Calculated properties

DFT (LDA) run on ZnSiN2 (P-6m2), at 6 GPa finished: density of states N(E) averaged over approximately EF ± 0.2 eV = 0.258 states/eV per atom, average Fermi velocity = 5.592 10⁵ m/s
DFT-PBE run on orthorhombic BaSrZrTiO₆ (Pmmm, no. 47), at 4 GPa finished: volume = 13 A^3/atom
DFT-PBE run on orthorhombic K₂GeAs₂ (Ibam, no. 72) finished: lowest Γ-point phonon frequency excluding acoustic modes (imaginary reported as negative) = 60.74 1/cm
PBEsol+D3(BJ) run on cubic mercuric fluoride (Fm3̄m, no. 225) finished: bulk modulus = 124 GPa [measured: bulk modulus = 94.4 GPa (powder, high-pressure X-ray diffraction)]
HSE06@PBE run on trigonal W₃MoS₇Se (P3m1, no. 156), +2% biaxial strain in the (0001) plane, other dimensions held finished: calculated band-gap energy = 0.7 eV
DFT-PBEsol run on SiGe5N8 (Cc), -1.6% biaxial strain in the (001) plane finished: cell parameter a = 8.032 Å, unit-cell edge length b = 13.84 Å, cell length c = 5.962 Å, crystal density = 5.044 g/cc, average distance from each atom to its closest neighbor = 1.789 Å, min. Si–1NN distance = 1.720 Å
DFT-PBEsol run on cubic HgY (Pm3̄m, no. 221) finished: crystal density = 9.755 g/cc, average distance from each atom to its closest neighbor = 3.175 Å, cell parameter a = 3.666 Å, avg. NN distance at the Hg site (8 neighbors) = 3.175 Å [measured: a = 3.677 Å (CsCl type)]
WC run on beta′-TiNi₂Al finished: density of states N(E) averaged over approximately EF ± 0.2 eV = 0.853 states/eV per atom, average Fermi velocity = 3.090 10⁵ m/s